{"formula": "CuAl2-type Fe2B", "lab value": "ordered moment 1.9 μB (tetragonal CuAl2-type, for Fe)", "xc": "PBEsol+SOC", "near-Fermi-level density of states (DOS, window half-width ≈ 0.4 eV) [states/eV per atom]": 0.823, "maximum atom-resolved spin moment [μB]": 1.891, "largest orbital moment magnitude on any atom [μB]": 0.048}